Ru4Nb3C6 (R-3m) | SOGGA11 | volume 11 Å³/atom
SeTe₂ (P6₃mc) | HSE06+D3 | calculated band gap E_g 0.8 eV
C38H40Cl6N6O2S2 (P-1), at 2 GPa | mBEEF (remark: doubtful) | effective mass of electrons 1.00 mₑ
AlO₄V (I4₁/amd) | DFT-HSE06 | calculated direct band gap 4.623 eV | 50th-percentile optical transition energy 8.565 eV
antiperovskite Ca₃OSn (Pm3̄m), [111] axis strained uniaxially by +1.5% | DFT (LDA) | volume 21 Å³/atom; vs experiment: unstrained Ca3OSn (Pm-3m): volume 22.59 Å³/atom (diffraction)
Co₂GaHf (Pm3̄m) | PET-OMat-S (machine-learned potential) | v_t (polycrystal) 2.438 km s⁻¹ | elastic Debye temperature θ_D 337.7 K
CrPb₂ (P6₂22) | TASK | electronic density of states near the Fermi level (within about 0.2 eV) 0.437 states/eV per atom | spin polarization ratio near the Fermi energy 14.20 % | largest on-site spin moment 4.374 μ_B
NbSeTa (I4mm) | PET-MAD-S 1.6 (machine-learned potential) (remark: doubtful: it includes the strain energy of another functional's geometry) | E_f -0.6 eV atom⁻¹